DFT results

r2SCAN meta-GGA predicts that a Sr substitutional on La (Sr_La) in tetragonal LaZnSbS (space group P4/nmm) (1-in-8 replacement) has a lattice parameter a of 4.667 Å, a unit-cell edge length c of 9.494 Å, a mean distance between the dopant and its 4 nearest neighbours of 2.887 Å and a ΔV_atom/V_atom of 0.898 %.
DFT-LDA gives S substituting for C in HfC (space group I4/mmm) (under +0.5% of biaxial strain in the (001) plane, 1 in 16) (remark: doubtful: it includes the strain energy of another functional's geometry) a substitution energy E_sub of -1.34 eV.
DFT (PBEsol) predicts that a neutral missing Sn atom (v_Sn) in monoclinic ordered Sn0.5Ge0.5O2 (space group P2/c) (24 atoms per supercell) has a net spin magnetization integrated over the cell of 4 μB and a maximum local spin moment of 0.528 μB.
LAK gives monoclinic ordered Ge0.4Si0.6 (space group Cm) a calculated largest energy gap near the Fermi level of 1.077 eV and a calculated occupied-unoccupied gap of 1.077 eV.
vdW-DF-cx gives an ultrathin sheet of monoclinic Hf2ZrS6 (space group C2/m) (2 layers thick) a hole eff. mass (directional harmonic avg.) of 0.258 m0.
DFT (PBE) gives a tetragonal CoNiCu(110) slab (space group I4mm) (thickness t = 3.5 Å) (remark: doubtful: it includes the strain energy of another functional's geometry) a surface energy γ of 2.32 J/m^2.
PBE0@PBE predicts that a trigonal Li2HfN2(10-11) slab (space group P-3m1) (thickness t = 10.0 Å) has a calculated electronic band gap of 3.00 eV.
DFT (PBEsol) predicts that a Sb substitutional on Mg (Sb_Mg) in trigonal ordered Mg0.5Cd0.5Te (space group P3m1) (1-in-9 replacement) has a lattice parameter a of 4.594 Å, a unit-cell edge length c of 7.530 Å, a mean distance between the dopant and its 4 nearest neighbours of 3.013 Å and a ΔV_atom/V_atom of 1.698 %.
DFT (PBEsol) predicts that a neutral missing Si atom (v_Si) (site 2 of 5) in monoclinic GeSi5C5Sn (space group Cm) (36 atoms per supercell) has a mean outward relaxation of the nearest neighbours around the defect of 0.345 Å and a greatest distance moved by any host atom of 0.434 Å.
PET-OMat-S (machine-learned potential) predicts that a NiAs-type CrSb(10-10) slab (space group P63/mmc) (thickness t = 13.7 Å) has a surface energy γ of 0.89 J/m^2.
DFT (PBEsol) gives a neutral As-on-In antisite in InGaAs2 (space group P3m1) (36-atom cell, from the pure elements) a formation energy of 1.42 eV.
DFT (PBEsol) gives a neutral missing Al atom (v_Al) in cubic ordered Ga0.75Al0.25N (space group P-43m) (32 atoms per supercell) a mean outward relaxation of the nearest neighbours around the defect of 0.225 Å and a greatest distance moved by any host atom of 0.225 Å.
DFT (PBEsol) predicts that Pb3Si2GeC6 (space group P31m) has a formation energy of 0.90 eV atom⁻¹.
r2SCAN meta-GGA gives the (001) surface of MnP-type IrSi (space group Pnma) (6.3 Å film) (remark: doubtful: it includes the strain energy of another functional's geometry) a surface energy γ of 2.33 J/m^2.
AM05 predicts that a neutral missing Ga atom (v_Ga) (site 2 of 3) in orthorhombic Ga5Al2Sb7 (space group Imm2) (28 atoms per supercell) (remark: doubtful) has a net spin magnetization integrated over the cell of 0.222 μB and a maximum local spin moment of 0.038 μB.
HSE06 hybrid DFT gives trigonal ZrSiO4 (space group P321) a calculated electronic band gap of 6.27 eV. Experimentally, ZrSiO4 (I41/amd) has a band gap of 7.1 eV (estimate from synchrotron-excited luminescence spectra).
DFT-LDA predicts that neutral interstitial O (O_i) in orthorhombic ordered LaCl1.5I1.5 (space group Amm2) (24 atoms per supercell) has a greatest distance moved by any host atom of 0.858 Å.
DFT (PBEsol) predicts that a neutral missing O atom (v_O) (6-fold site) in tetragonal Ba2PbTiO6 (space group P4mm) (40-atom supercell, referenced to the pure elements) (remark: doubtful: it includes the strain energy of another functional's geometry) has a formation energy of 2.05 eV.
r2SCAN meta-GGA gives In3GaTe4 (space group Cmcm) (remark: doubtful: the gap is so narrow that the bands may be inverted) a hole eff. mass (directional harmonic avg.) of 0.395 m0.
RPBE gives a rutile-type IrO2(110) slab (thickness t = 6.4 Å) a mean density of states in a window of roughly ±0.2 eV centred on E_F of 0.657 states/eV per atom.
DFT (PBE) gives a Ge substitutional on Sb (Ge_Sb) in layered perovskite Cs3Sb2Br9 (1-in-4 replacement) a lattice parameter a of 8.078 Å, a unit-cell edge length c of 9.859 Å, a mean distance between the dopant and its 6 nearest neighbours of 2.752 Å and a ΔV_atom/V_atom of -2.736 %.
DFT-LDA predicts that the (11-20) surface of GaAlN2 (space group R3m) (6.3 Å film) has a valence band maximum below the vacuum level of 5.98 eV.
SevenNet-l3i5+D3(BJ) (machine-learned potential) gives orthorhombic AgBiSCl2 (space group Cmcm) a formation energy of -0.73 eV atom⁻¹.
r2SCAN meta-GGA gives a Bi substitutional on Ta (Bi_Ta) (next to 6 Te) in hexagonal TaSeTe (space group P-6m2) (1-in-8 replacement) a mean density of states in a window of roughly ±0.4 eV centred on E_F of 0.602 states/eV per atom.